First-principles data

HSE06+D3 gives C4H6N2S2Sn (Pmmn, no. 59) a lattice constant a of 7.816 Å, a lattice constant b of 9.636 Å, a lattice constant c of 5.646 Å, a density of 2.069 g/cm³, a mean distance to the nearest neighbour of 1.247 Å and a shortest distance from S to its first shell of neighbours of 1.594 Å. Experiment gives it a = 7.769, b = 9.654, c = 5.569 Å (174 K, diffraction, on the paper's own axes). PBE+U predicts that Cs2Ag3FeO4 (Ibam) has a lattice constant a of 5.704 Å, a lattice constant b of 11.31 Å and a lattice constant c of 12.67 Å.